{"formula": "HfZrTaS6", "case": "isolated sheet", "xc": "PBE", "a-axis length [Å]": 3.551, "b-axis lattice constant [Å]": 18.52, "mean nearest-neighbor separation [Å]": 2.509, "geometric thickness (center to center of the outermost atoms) [Å]": 3.001, "minimum first-shell coordination distance d_min of S [Å]": 2.469, "d_max from S to its first coordination shell [Å]": 2.586}
{"formula": "In9Ga3Se6TeS5", "sg": "P31m", "case": "-3% (0001) biaxial strain, out-of-plane dimension fixed", "xc": "PBEsol+D3(BJ)", "calculated energy band gap [eV]": 0.96}
{"formula": "ordered Si2.5Ge0.5C2", "sg": "Imm2", "xc": "optB88-vdW", "remark": "doubtful: it includes the strain energy of another functional's geometry", "formation energy from the elements [eV atom⁻¹]": 0.02}
{"formula": "Ga2AlP3", "sg": "Cc", "case": "+2.25% uniaxial deformation along [001]", "xc": "SevenNet-0 (machine-learned potential)", "strain energy [meV per atom]": 2.761, "uniaxial stress σ (positive in tension) [GPa]": 1.943}
{"formula": "stannite Cu2MnSnSe4", "sg": "I-42m", "xc": "PBEsol", "DOS within ~0.2 eV of EF [states/eV per atom]": 0.210, "electron spin polarization in an energy window around EF [%]": 9.48, "maximum site-projected spin moment [μB]": 4.007}
{"formula": "ordered Ga0.25Al0.75N", "sg": "Cm", "case": "(001) biaxial strain, ε = -1%", "xc": "HSE06@PBE", "calculated energy band gap [eV]": 4.96, "expt.": "Ga0.25Al0.75N (alloy, wurtzite, P63mc): band gap 5.25 eV (film, 300 K, deep-UV photoluminescence)"}
{"formula": "cubic GaP", "xc": "PBE", "average volume per atom [Å3/atom]": 20.9, "expt.": "volume 20.24 Å³/atom (diffraction)"}
{"formula": "Sr3Ni2O5", "sg": "Immm", "case": "(100) biaxial strain, ε = +1.2%", "xc": "PBE", "d_max from Ni to its first coordination shell [Å]": 1.961, "(100) out-of-plane strain [%]": -0.741}
{"formula": "In2GaP3", "sg": "Imm2", "xc": "LDA", "lowest zone-centre optic mode frequency (negative when imaginary) [cm⁻¹]": 67.16}
{"formula": "demicheleite-(Cl) (BiSCl)", "sg": "Pnma", "case": "-1.5% biaxial strain in the (001) plane", "xc": "PBE+D3(BJ)", "average volume per atom [Å3/atom]": 25.1, "expt.": "unstrained BiSCl (Pnma): volume 25.79 Å³/atom (diffraction)"}
{"formula": "ordered WS1.5Se0.5", "sg": "P-6m2", "case": "P-6m2 site ordering, fraction of unlike pairs = 20%", "xc": "PBE+D3(BJ)", "total energy with respect to the P3m1-ordered phase [meV per atom]": 0.963}
{"formula": "ordered Cs0.5Na0.5Cl", "sg": "R-3m", "case": "(0001) biaxial strain, ε = +3%", "xc": "HSE06@PBE", "calculated lowest direct bandgap [eV]": 5.749}
{"formula": "ScGe", "sg": "Cmcm", "xc": "BLYP", "DOS within ~0.2 eV of EF [states/eV per atom]": 0.527, "avg. Fermi velocity vF [10⁵ m/s]": 4.124}
{"formula": "Mg2ZnO3", "sg": "P-3m1", "case": "+0.5% biaxial strain in the (11-20) plane", "xc": "SCAN", "calculated energy band gap [eV]": 3.71}
{"formula": "Sn3S4Se2", "case": "isolated sheet, in-plane uniaxial ε = +1.5%, ⊥ shortest lattice translation", "xc": "PBE+D3(BJ)", "conduction band minimum below the vacuum level [eV]": 5.19}
{"formula": "PtNi4Si10", "sg": "R-3m", "xc": "SevenNet-0 (machine-learned potential)", "formation energy from the elements [eV atom⁻¹]": -0.39}